DFT results

Crystal; Symmetry; Case; Functional; Result; experimental value
rhombohedral Ni₂O₃; R3̄; element: Ni; PBEsol+U+V (U and V by linear response); PBEsol+U+V max. site moment 1.60 Bohr magnetons; -
Sr₂LuNbO₆ double perovskite; -; -; an optimally tuned hybrid (PBE-based, with a spin-orbit correction); offset of the lowest direct gap above the band gap, calculated with the optimally tuned hybrid 0.00 eV; -
monoclinic NaHF(BF₄); Cc; -; HSE06; computed E_gap 9.99 eV; -
chalcopyrite ZnSiAs₂; I4̄2d; -; HSE06; computed E_gap 1.77 eV; band gap 1.7 eV
orthorhombic TiSi₅O₁₂; I222; -; r²SCAN; "calculated density 2.38 g/cc; E_coh per atom 6.47 eV atom⁻¹"; -
tetragonal MnFePt₂; P4/mmm; -; r²SCAN; bulk modulus B_0 194 GPa; -
K2CuNiCl6; P21/c; -; r2SCAN+rVV10; formation energy with respect to competing phases 24 meV atom⁻¹; -
GdThO2N; P-3m1; -; r2SCAN+rVV10; V/N 15.1 Å³ per atom; -